{"formula": "rock-salt ScN", "sg": "Fm-3m", "xc": "SCAN", "computed energy band gap [eV]": 0.4, "expt.": "band gap 0.9 eV"}
{"formula": "Co2Cu3Al5", "sg": "P4/mmm", "case": "on the lattice of Pt2Cu3Al5", "xc": "DFT (r2SCAN)", "maximum spin magnetic moment on a single atom [Bohr magnetons]": 0.941}
{"formula": "Al₂CoFeAs₂", "sg": "#166", "case": "(112̄0) plane strained biaxially by -2%", "xc": "DFT (PBE)", "atomic volume [A^3/atom]": 15}
{"formula": "Pt3Ag", "sg": "Cmmm", "xc": "EAM (force field)", "atomic volume [A^3/atom]": 15, "expt.": "Pt3Ag (Pm-3m): volume 14.83 Å³/atom (diffraction)"}
{"formula": "Sn₄Li₉", "sg": "#194", "xc": "PET-MAD-S 1.6 (machine-learned potential)", "atomic volume [A^3/atom]": 19}
{"formula": "CoLiF₄", "sg": "#14", "case": "uniaxial strain ∥ [100]: -2%", "xc": "DFT (PBE)", "remark": "not the ground state", "longest F bond length in the first coordination shell [Å]": 2.020, "average strain perpendicular to the loading direction [%]": 0.546}
{"formula": "GaInCu₂O₄", "sg": "#164", "xc": "DFT (PBE)", "electron effective mass [m₀]": 0.44}
{"formula": "PbLi", "sg": "#43", "xc": "DFT (PBEsol)", "density of states within about 0.4 eV of the Fermi energy [states/eV per atom]": 0.336}
{"formula": "CoAuCu", "sg": "P3m1", "case": "at 5 GPa", "xc": "PW91", "density of states within about 0.2 eV of the Fermi energy [states/eV per atom]": 0.861, "maximum spin magnetic moment on a single atom [Bohr magnetons]": 1.760}
{"formula": "Sc2GaY3N6", "sg": "Cm", "xc": "optB88-vdW", "computed energy band gap [eV]": 0.8}
{"formula": "elpasolite cesium lithium yttrium chloride", "xc": "WC", "computed energy band gap [eV]": 4.7, "expt.": "band gap 7.5 eV (estimate from optical spectroscopy)"}
{"formula": "1T-SnSe2", "sg": "P-3m1", "case": "+0.5% uniaxial strain along [11-20]", "xc": "PBE+D3(BJ)", "atomic volume [A^3/atom]": 26, "expt.": "unstrained SnSe2 (P-3m1): volume 25.74 Å³/atom (diffraction)"}